Within PBE+D3(BJ), PbGeCl6 (P312) is found to have a density of 3.369 g/cm³, a mean distance to the nearest neighbour of 2.402 Å, a lattice constant a of 6.829 Å, a lattice constant c of 6.011 Å and a mean distance from the Cl site to its 2 nearest neighbours of 2.611 Å.
Ta2NbSe2Te4 (Cm) (+0.75% uniaxial strain along [001]) was studied in PBE+D3(BJ), where its longest distance from Nb to its first shell of neighbours equals 3.168 Å and its mean transverse strain equals -0.157 %.
A sheet of ReMoTe4 was studied in GGA-PBE, where its work function equals 4.4 eV.
Experiment gives SnPbO3 (Fd-3m) a band gap of 2.8 eV (powder, UV-vis diffuse reflectance). Within HSE06@PBE, SnPbO3 (Amm2) is found to have a calculated smallest direct gap of 3.438 eV.
2H-SiGe (+1.2% uniaxial deformation along [11-20]) was studied in Tersoff (force field), where its volume equals 21 Å³ per atom.
Sb4TeSe (P-3m1) was studied in GGA-PBEsol, where its volume equals 29 Å³ per atom.
In the lab, ZrSiO4 (phase not stated) shows a static permittivity of 12.5 (approximate value). Within r²SCAN, ZrSiO4 (P2) is found to have a static dielectric constant of 6.
Within GGA-PBE, TaCrO4 (I4_1md) (+3% (001) biaxial strain) is found to have a magnetic moment of 0.5 μB per atom.
Sn2GeC5 (P3m1) was studied in r2SCAN+rVV10, where its calculated band gap equals 0.0 eV.
Within GGA-PBE, Ni2Pd2Co3 (R3m) (+0.8% (0001) biaxial strain) is found to have a density of states within about 0.2 eV of the Fermi level of 1.333 states/eV per atom, a spin polarisation near the Fermi level of -73.35 %, a largest spin moment on one atom of 1.869 μB, an energy relative to the unstrained cell of 1.909 meV/atom and a mean in-plane stress, positive in tension of 2.938 GPa.
Within MACE-MPA-0 (machine-learned potential), NiCoF4 (Cmmm) is found to have a volume of 12 Å³ per atom.
Within GGA-PBE, Co3FeYC (P6/mmm) is found to have a magnetic moment of 0.6 μB per atom.